Simulation summary

Sn₄S₃O, freestanding sheet
functional: DFT-PBE
ionization potential (IP): 4.85 eV

polar orthorhombic ZrO₂
functional: DFT-PBEsol
a-axis lattice constant: 5.258 angstrom
lattice parameter b: 5.054 angstrom
cell parameter along the c axis: 5.073 angstrom
crystallographic density Dx: 6.070 g cm⁻³
mean distance to the closest neighbouring atom: 2.068 angstrom
smallest interatomic separation: 2.037 angstrom
measured: a = 5.26, b = 5.068, c = 5.077 Å (diffraction, on the paper's own axes); ZrO2 (phase not stated): density = 5850 kg/m³

In₂SeS (P3m1, #156), freestanding sheet, 2-layer-thick film
functional: TPSS
ionization potential (IP): 5.82 eV

fcc Ir (Fm3̄m, #225), (001) surface, 13.4 Å thick film
functional: WC
near-Fermi-level density of states (DOS, window half-width ≈ 0.2 eV): 1.079 states/eV per atom

1T-TiSSe, freestanding sheet, 1 layer thick
functional: DFT-r2SCAN
remark: doubtful: it includes the strain energy of another functional's geometry
ΔEf: -1.40 eV per atom

Ta (Im-3m), neutral O interstitial, 32-atom cell, from the pure elements
functional: vdW-DF-cx
remark: doubtful: it includes the strain energy of another functional's geometry
E_f: -4.18 eV

α-Ga₂O₃ (R3̄c, #167), (0001) surface, 6.7 Å thick film
functional: DFT-PBE
calculated direct band gap: 3.212 eV
measured: bulk Ga2O3 (corundum, R-3c): smallest direct gap = 5.32 eV

TiSe (titanium selenide) (Pnma, #62)
functional: DFT (LDA)
near-Fermi-level density of states (DOS, window half-width ≈ 0.4 eV): 0.624 states/eV per atom

Sc-Ta-Mo compound ScTaMo₄ (F4̄3m, #216), Ti atom occupying a Ta lattice site (Ti_Ta), 1 out of 4
functional: MACE-MPA-0 (machine-learned potential)
substitution energy E_sub: 0.07 eV

HfWO4 (P4/mmm)
functional: DFT-PBE
cell volume per atom: 10.5 Å³ per atom

GeSc2SeTe3 (Imm2)
functional: MACE-MPA-0 (machine-learned potential)
ΔEf: -0.91 eV per atom

ZrSiC₂ (P6₃mc, #186), (112̄0) surface, 6.6 Å thick film
functional: DFT-PBEsol
ionization potential (IP): 3.55 eV

Al₂InScZn₂O₈ (C2/m, #12)
functional: MACE-MPA-0+D3(BJ) (machine-learned potential)
ΔEf: -2.56 eV per atom

bixbyite In2O3 (Ia-3), Mo substituting for In (site 2 of 2), 1 in 16
functional: DFT-PBEsol
a-axis lattice constant: 10.17 angstrom
average distance from the dopant site to its 6 nearest neighbors: 2.058 angstrom
per-atom volume change ΔV/V0: -0.071 %

Zr₂SnPtS₈ (zirconium tin platinum sulfide) (C2/m, #12), freestanding sheet, 1 layer thick
functional: PBE+D3(BJ)
mean distance to the closest neighbouring atom: 2.473 angstrom
geometric thickness (center to center of the outermost atoms): 3.014 angstrom
a-axis lattice constant: 7.226 angstrom
lattice parameter b: 12.38 angstrom

KLiAu₂S₂ (potassium lithium gold sulfide) (Amm2, #38), (010) surface, 11.7 Å thick film
functional: DFT-PBEsol
remark: doubtful: the cells may differ in a second way, such as a distortion that only some of them made, so their differences needn't come from the stated change
calculated direct band gap: 1.759 eV